First-principles data

## ScSnGeSbSe5 (space group P3m1, No. 156), +2% biaxial strain parallel to (0001)
rVV10 results
lattice constant a: 4.155 Å
lattice constant c: 16.15 Å
density: 5.178 g/cm³
mean distance to the nearest neighbour: 2.840 Å
shortest distance from Ge to its first shell of neighbours: 2.832 Å
longest distance from Ge to its first shell of neighbours: 2.990 Å

## NaS2 (space group I-42d, No. 122)
PBE+D3(BJ) results
lattice constant a: 9.443 Å
lattice constant c: 11.53 Å
density: 2.251 g/cm³
mean distance to the nearest neighbour: 2.319 Å
shortest distance from Na to another atom: 2.764 Å
measured: a = 9.597, c = 11.789 Å (diffraction), density 2.08 g/cm³

## RuNiGeSi (space group P2_1, No. 4), [010] axis strained uniaxially by +0.5%
DFT-PBEsol results
lattice constant a: 4.625 Å
lattice constant b: 4.658 Å
lattice constant c: 4.686 Å
density: 8.570 g/cm³
mean distance to the nearest neighbour: 2.399 Å
shortest distance from Si to its first shell of neighbours: 2.402 Å

## Ba2F2ClI (space group P4mm), -0.5% uniaxial strain along [110]
DFT-PBEsol results
lattice constant a: 4.395 Å
lattice constant c: 8.112 Å
density: 5.033 g/cm³
mean distance to the nearest neighbour: 2.864 Å
shortest distance from I to its first shell of neighbours: 3.525 Å
longest distance from I to its first shell of neighbours: 4.564 Å

## La2O2Se (space group P-3m1, No. 164)
DFT-PBEsol results
lattice constant a: 4.046 Å
lattice constant c: 7.093 Å
density: 6.421 g/cm³
mean distance to the nearest neighbour: 2.531 Å
shortest distance from Se to its first shell of neighbours: 3.102 Å
longest distance from Se to its first shell of neighbours: 3.102 Å
measured: a = 4.07, c = 7.124 Å (hexagonal La2O3 type)

## Hf5S7Se3 (space group P3m1)
PBE+D3(BJ) results
lattice constant a: 3.638 Å
lattice constant c: 29.34 Å
density: 6.685 g/cm³
mean distance to the nearest neighbour: 2.575 Å

## Sc7AlN8 (space group C2/m), -1.2% uniaxial strain along [100]
DFT-PBEsol results
lattice constant a: 13.52 Å
lattice constant b: 3.140 Å
lattice constant c: 10.35 Å
density: 4.364 g/cm³
mean distance to the nearest neighbour: 2.172 Å
shortest distance from Sc to its first shell of neighbours: 2.177 Å

## In3Sb3SeTe8 (space group Cm, No. 8), +1.6% biaxial strain parallel to (001)
PBE+D3(BJ) results
lattice constant a: 22.17 Å
lattice constant b: 4.330 Å
lattice constant c: 10.87 Å
density: 6.547 g/cm³
mean distance to the nearest neighbour: 2.944 Å
shortest distance from Se to its first shell of neighbours: 2.731 Å

## Mo6IrPt (space group Pm-3, No. 200)
DFT-PBEsol results
lattice constant a: 4.952 Å
density: 13.17 g/cm³
mean distance to the nearest neighbour: 2.542 Å

## W3MoSe2Te6 (space group Pm, No. 6)
r2SCAN+D3(BJ) results
lattice constant a: 6.147 Å
lattice constant b: 3.445 Å
lattice constant c: 13.92 Å
density: 8.857 g/cm³
mean distance to the nearest neighbour: 2.686 Å
β of the conventional cell: 91.72 °

## MnFe2Pt2Ni7 (space group Pmmm, No. 47), [001] axis strained uniaxially by +1%
DFT-PBE results
lattice constant a: 3.634 Å
lattice constant b: 3.650 Å
lattice constant c: 11.00 Å
density: 11.01 g/cm³
mean distance to the nearest neighbour: 2.541 Å
shortest distance from Ni to its first shell of neighbours: 2.507 Å

## GaTa (space group Cmmm, No. 65)
DFT-PBE results
lattice constant a: 3.584 Å
lattice constant b: 4.423 Å
lattice constant c: 4.227 Å
density: 12.42 g/cm³
mean distance to the nearest neighbour: 2.771 Å
shortest distance from Ga to its first shell of neighbours: 2.771 Å

## KLaSn2O6 (space group Amm2, No. 38)
DFT-PBE results
lattice constant a: 8.267 Å
lattice constant b: 5.795 Å
lattice constant c: 5.795 Å
density: 6.118 g/cm³
mean distance to the nearest neighbour: 2.209 Å
shortest distance from K to its first shell of neighbours: 2.896 Å

## wurtzite AlSb (space group P6_3mc, No. 186)
DFT-PBE results
lattice constant a: 4.394 Å
lattice constant c: 7.236 Å
density: 4.083 g/cm³
mean distance to the nearest neighbour: 2.696 Å
measured: AlSb (cubic, F-43m): density 4.26 g/cm³ (298 K)

## K2Mn2Ta4O13 (space group C2/m, No. 12)
PBE+U results
lattice constant a: 16.90 Å
lattice constant b: 3.913 Å
lattice constant c: 9.634 Å
β of the conventional cell: 101.0 °

## ordered Zr0.25Ti0.75O2 (space group P2/m, No. 10)
DFT-PBEsol results
lattice constant a: 4.648 Å
lattice constant b: 3.030 Å
lattice constant c: 9.317 Å
density: 4.592 g/cm³
mean distance to the nearest neighbour: 1.969 Å
β of the conventional cell: 90.16 °

## W4SSe7 (space group P3m1), +3.6% uniaxial strain along [1-100]
PBE+D3(BJ) results
lattice constant a: 3.348 Å
lattice constant c: 25.27 Å
density: 9.129 g/cm³
mean distance to the nearest neighbour: 2.516 Å
shortest distance from Se to its first shell of neighbours: 2.533 Å
longest distance from Se to its first shell of neighbours: 2.569 Å

## Hf2ZrTiO8 (space group Cm, No. 8), under 2 GPa pressure
DFT (r2SCAN) results
lattice constant a: 10.98 Å
lattice constant b: 3.941 Å
lattice constant c: 7.851 Å
density: 6.520 g/cm³
mean distance to the nearest neighbour: 2.000 Å
shortest distance from O to its first shell of neighbours: 1.930 Å

## ordered PbS0.8Se0.2 (space group I4/mmm, No. 139), under 1.5 GPa pressure
DFT (LDA) results
lattice constant a: 4.135 Å
lattice constant c: 29.22 Å
density: 8.261 g/cm³
mean distance to the nearest neighbour: 2.899 Å
shortest distance from Pb to its first shell of neighbours: 2.883 Å
longest distance from Pb to its first shell of neighbours: 2.988 Å

## Ba2TiPbO6 (space group P4/mmm, No. 123)
DFT-PBEsol results
lattice constant a: 4.144 Å
lattice constant c: 8.231 Å
density: 7.349 g/cm³
mean distance to the nearest neighbour: 2.175 Å

## AsI3 (space group R-3, No. 148), under 1 GPa pressure
r2SCAN+D3(BJ) results
lattice constant a: 7.033 Å
lattice constant c: 19.78 Å
density: 5.358 g/cm³
mean distance to the nearest neighbour: 2.759 Å
shortest distance from As to its first shell of neighbours: 2.759 Å
measured: AsI3 (R-3) at ambient pressure: a = 7.215, c = 21.468 Å; AsI3 (hexagonal, R-3) at ambient pressure: density 4.73 g/cm³ (298 K)

## ordered In0.5Ga0.5N (space group P3m1, No. 156), P3m1 ordered phase, 25% dissimilar pairs
DFT-PBEsol results
lattice constant a: 3.354 Å
lattice constant c: 11.00 Å
density: 6.586 g/cm³
mean distance to the nearest neighbour: 2.009 Å

## PdAu2In3 (space group R3m, No. 160)
DFT (r2SCAN) results
lattice constant a: 4.542 Å
lattice constant c: 22.31 Å
density: 10.56 g/cm³
mean distance to the nearest neighbour: 2.730 Å
shortest distance from In to its first shell of neighbours: 2.692 Å
longest distance from In to its first shell of neighbours: 3.387 Å

## Mg8GdIn4 (space group C2/m, No. 12)
PBE+U results
lattice constant a: 11.85 Å
lattice constant b: 10.34 Å
lattice constant c: 5.793 Å
β of the conventional cell: 119.1 °